Benchmark for KPrF4 (Pnma)

### Volume
| source | value | notes |
|---|---|---|
| r2SCAN | 15.37 Å³/atom | calculated |
| r2SCAN+rVV10 | 15.09 Å³/atom | calculated |
| measured | 15.40 Å³/atom | 293 K, diffraction |